Computed values

Formula  Space group  Case  Theory  Volume per atom [Å3/atom]  observed
Sn3WS2Se3  P3m1  -  optB88-vdW  24.5  -
Sr5CaAg4Hg2  C2/m  -  r²SCAN  29.4  -
SiC2N4  Pn-3m  -  HSE06  20.9  -
EuAgTeF  P4/nmm  -  r²SCAN  22.3  -
Ti2PtPdGa2  P-6m2  at 12 GPa  MACE-MPA-0 (machine-learned potential)  14.3  -
CaNbNO2  P4mm  -  MACE-MPA-0 (machine-learned potential)  13.9  -
B2 VRu  Pm-3m  -  LDA  12.8  volume 13.50 Å³/atom (diffraction)
Ba3AlO4F  I4/mcm  -  vdW-DF3-opt2  16.6  -